Within SevenNet-0 (machine-learned potential), strontium zirconium lead oxide (Sr2ZrPbO6) (Pm, no. 6) is found to have a lowest optical phonon at the zone centre (negative if imaginary) of 56.33 cm⁻¹.
Ga4AlP2As3 (R3m) (+1.5% biaxial strain in the (0001) plane) was studied in SevenNet-l3i5 (machine-learned potential), where its energy relative to the unstrained cell equals 4.456 meV/atom and its mean in-plane stress, positive in tension equals 2.077 GPa.
ordered NbRh2Zn0.5Hg0.5 (Cmmm, no. 65) was studied in r²SCAN+SOC (remark: doubtful: it includes the strain energy of another functional's geometry), where its energy of mixing from NbRh2Zn and NbRh2Hg in the I4/mmm structure equals 12.54 meV/atom.
intermetallic CaPdAu4 (F-43m, no. 216) was studied in OFR2, where its volume equals 18.9 Å³/atom.
Within PBEsol, intermetallic TiNiCuIn (F-43m, no. 216) (remark: without LO-TO splitting) is found to have a highest zone-center phonon of 225 cm-1.
Within r²SCAN+SOC, Y3GeTeSe (C2) is found to have a volume of 26.4 Å³/atom.
Within r2SCAN, silver copper aluminum oxide (AgCuAl2O4) (P-6m2, no. 187) (remark: without LO-TO splitting) is found to have a highest zone-center phonon of 835 cm-1.
Within r²SCAN+SOC, cubic perovskite SrFeO3 (+4.5% uniaxial strain along [001], other dimensions held) is found to have a magnetic moment of 0.79 μB/atom. As measured, unstrained SrFeO3 (Pm-3m) has a saturation moment per atom of 0.7 μB (in a saturating field, 4 K, pulsed-field magnetization along [111]).
NaLi2AgSr2S4 (Cm) was studied in PBEsol, where its static dielectric constant equals 10.6.
CuAgGaBO4 (I-4) was studied in PBEsol, where its density of states within about 0.2 eV of the Fermi level equals 0.515 states/eV per atom.
intermetallic CaScGa (P4/nmm, no. 129) was studied in PET-MAD-S 1.6 (machine-learned potential), where its shear modulus (Hill average) equals 41.05 GPa, its Young's modulus (Hill average) equals 98.82 GPa, its elastic constant C11 equals 109.6 GPa, its elastic constant C12 equals 18.42 GPa, its elastic constant C13 equals 35.45 GPa and its elastic constant C33 equals 102.7 GPa.
Within r²SCAN+rVV10, tungsten vanadium telluride (WVTe4) (P-6m2, no. 187) (remark: doubtful: the gap is so narrow that the bands may be crossed or inverted) is found to have a theoretical band gap of 0.07 eV.